Simulation summary

Compound	Symmetry	System	Functional	Result	lab value
PtRuZrSc	F-43m	-	MS2	density of states within about 0.2 eV of the Fermi level 0.731 states/eV per atom; mean Fermi velocity 4.394 10⁵ m/s	-
Ag3PdAl3	I4mm	-	DFT (PBEsol)	energy of formation -0.30 eV/atom	-
ZrHf3Ba4O12	P4/mmm	-	DFT (PBEsol)	energy of formation -3.41 eV/atom	-
Ba2TiNbO6	Fm-3m	at 4 GPa	r2SCAN meta-GGA	lattice constant a 8.040 Å; density 6.535 g/cm³; mean distance to the nearest neighbour 2.172 Å; shortest distance from Ti to its first shell of neighbours 2.002 Å; longest distance from Ti to its first shell of neighbours 2.002 Å; change in volume -2.097 %	-
BiCuS2	Pnma	-	DFT-LDA	calculated smallest direct gap 0.631 eV	band gap 1.65 eV (approximate value)
RhZr3Hf2	R-3m	in the Hf2Ti3Rh lattice	HSE06 hybrid DFT	calculated band gap 0.00 eV	-
Cd2SSe	R3m	-3% biaxial strain in the (0001) plane	HSE06 hybrid DFT	calculated band gap 1.55 eV	-
AlAgRu4Mo2	R-3m	in the Mo2Ru4CuAl lattice	r2SCAN meta-GGA	mean distance to the nearest neighbour 2.552 Å; mean distance from the Ag site to its 14 nearest neighbours 2.816 Å	-
ZnCoBa2N	P4/mmm	-	SevenNet-l3i5 (machine-learned potential)	bulk modulus 43 GPa	-
Al2In3P3Sb2	R3m	-	r2SCAN meta-GGA	lowest optical phonon at the zone centre (negative if imaginary) 30.77 cm⁻¹	-
N	Cmcm	-	PBEsol on HSE06 bands + SOC	electron mobility at 300 K (mean over directions) 11.42 cm²/(V s); electron mobility at 300 K (along the stress) 8.601 cm²/(V s); electron mobility at 300 K (across the stress, on average) 12.82 cm²/(V s)	-
PbMg2SiPAs3	P1	-	DFT (PBEsol)	bulk modulus 55 GPa	-
HfZrGe2O8	I-4m2	+3% biaxial strain in the (100) plane, other dimensions held	r2SCAN meta-GGA	mean distance to the nearest neighbour 1.831 Å; shortest distance from Zr to its first shell of neighbours 2.136 Å; longest distance from Zr to its first shell of neighbours 2.388 Å	-
ZnAg2SiS2TeSe	Cm	-	HSE06 hybrid DFT	mean electron mass 0.18 m_e	-
L12 Mn3Ge	-	-1% isotropic strain within the (001) plane	mBEEF	density of states within about 0.2 eV of the Fermi level 0.811 states/eV per atom; mean Fermi velocity 1.567 10⁵ m/s; spin polarisation near the Fermi level -77.31 %; largest spin moment on one atom 2.408 μB; energy relative to the unstrained cell 0.644 meV/atom; mean in-plane stress, positive in tension -1.449 GPa	unstrained Mn3Ge (Pm-3m): ordered moment 0.87 μB (powder, for Mn, saturation magnetisation per Mn)
Bi2Na2O2SSe	P4mm	-0.75% strain applied along the [001] axis	PET-OMAD-S+D3(BJ) (machine-learned potential)	volume 18.0 Å³/atom	-